DFT results

Compound & Space group & Case & Method & Remark & Result & expt. \\
\hline
Sr$_{2}$Fe$_{2}$OS$_{2}$H$_{2}$ & I4/mmm, No. 139 & - & PBEsol & - & volume 14.9 Å³ per atom & - \\
In3BN3P & P3m1 & -2% biaxial strain in the (11-20) plane & r²SCAN & - & volume 14.5 Å³ per atom & - \\
BaSr$_{3}$H$_{4}$N$_{4}$ & Imm2, No. 44 & - & DD-r2SCANH+SOC & - & calculated band gap 3.21 eV & - \\
Mo$_{4}$Si$_{2}$CN & P-3m1, No. 164 & - & r²SCAN & without LO-TO splitting & highest zone-center phonon 590 cm⁻¹ & - \\
PO$_{2}$ & C2, No. 5 & - & HSE06+D3(BJ) & - & volume 15.8 Å³ per atom & - \\
CsCl-type MnZn & - & - & optB88-vdW+SOC & - & density of states within about 0.2 eV of the Fermi level 0.664 states/eV per atom; largest spin moment on one atom 3.060 μB; largest orbital moment on one atom, in size 0.013 μB & Mn0.50Zn0.50 (alloy, β1, CsCl type, Pm-3m): ordered moment = 3.4 μB (for Mn, canted, total Mn moment, neutron diffraction) \\
MgIr$_{2}$Sn$_{2}$ & P-3m1, No. 164 & +0.75% biaxial strain in the (11-20) plane & OFR2 & - & volume 18.7 Å³ per atom & - \\
Ag$_{4}$Ge$_{2}$S$_{2}$Te$_{3}$Se & P1, No. 1 & - & PET-OMat-S (machine-learned potential) & - & formation energy -0.13 eV per atom & - \\
Na$_{2}$HgO$_{2}$ & I4/mmm, No. 139 & - & GW (G0W0@PBE) & - & calculated smallest direct gap 3.538 eV & - \\
Li$_{3}$LaBi$_{2}$ & P-3m1, No. 164 & - & r²SCAN & - & volume 24.6 Å³ per atom & volume = 24.06 Å³/atom (200 K, diffraction) \\
AgIn3P2Te2 & P-4m2 & - & r²SCAN & - & lattice constant a 4.325 Å; lattice constant c 12.68 Å; density 5.388 g/cm³; mean distance to the nearest neighbour 2.656 Å & - \\
Si7C & Pmm2 & +2.4% uniaxial strain along [010] & HSE06 & doubtful: the run may have ended in a false, metastable or unconverged electronic or spin state & energy relative to the unstrained cell 6.560 meV/atom; uniaxial stress, positive in tension 4.599 GPa & - \\
AgCuHgSnS$_{4}$ & I-4, No. 82 & +1.5% biaxial strain in the (100) plane, other dimensions held & vdW-DF2 & - & energy relative to the unstrained cell 3.088 meV/atom; mean in-plane stress, positive in tension 1.327 GPa & - \\
Hf$_{2}$ZrAlC$_{4}$ & Pmmm, No. 47 & - & SevenNet-l3i5 (machine-learned potential) & without LO-TO splitting & highest zone-center phonon 694 cm⁻¹ & - \\
BaCaSn & P4/nmm, No. 129 & - & PET-OMat-S (machine-learned potential) & - & lowest optical phonon at the zone centre (negative if imaginary) 54.07 cm⁻¹ & - \\
Cs$_{2}$K$_{2}$TiTe$_{4}$ & C222, No. 21 & - & DD-RSH-CAM & - & calculated smallest direct gap 3.781 eV & - \\
MoPtO$_{4}$ & I4$_{1}$md, No. 109 & - & PBEsol & - & bulk modulus 225 GPa & - \\
TiPd & P4/nmm, No. 129 & - & HSE06 & doubtful: the average over energy may be far from the value at the Fermi level itself, and can even change the other way & density of states within about 0.2 eV of the Fermi level 0.595 states/eV per atom & - \\
Au$_{3}$Ag$_{2}$ & C2/m, No. 12 & at 8 GPa & r²SCAN & - & lattice constant a 9.465 Å; lattice constant b 2.860 Å; lattice constant c 7.005 Å; density 16.20 g/cm³; mean distance to the nearest neighbour 2.850 Å; shortest distance from Ag to its first shell of neighbours 2.850 Å & - \\
NaIrS$_{2}$ & P3m1, No. 156 & - & DSH & - & calculated band gap 2.47 eV & - \\
strontium tungstate & R-3m, No. 166 & - & PBEsol & without LO-TO splitting & highest zone-center phonon 814 cm⁻¹ & SrWO4 (I41/a): highest zone-centre phonon = 921 cm⁻¹ (room-temperature Raman scattering) \\
NaGaIn$_{2}$I$_{6}$ & R-3, No. 148 & - & HSE06 & - & lowest optical phonon at the zone centre (negative if imaginary) 33.81 cm⁻¹ & - \\
CsRbAuBr & F-43m, No. 216 & - & PET-MAD-S 1.6+D3(BJ) (machine-learned potential) & - & lowest optical phonon at the zone centre (negative if imaginary) 54.47 cm⁻¹ & - \\
RbLiZrF$_{6}$ & P312, No. 149 & on the lattice of RbLiTiF6 & r²SCAN & without LO-TO splitting & highest zone-center phonon 593 cm⁻¹ & - \\